{"formula": "BiSbS3", "case": "2D slab, +3% equibiaxial in-plane strain", "xc": "PBEsol+D3(BJ)", "theoretical E_gap [eV]": 0.53}
{"formula": "monoclinic Ge4SSe3", "sg": "Pm", "case": "uniaxial [100] strain of -1%", "xc": "PBEsol0", "theoretical E_gap [eV]": 2.17, "expt.": "GeS0.25Se0.75 (alloy, Pnma): band gap 1.27 eV (nanostructure, diffuse reflectance)"}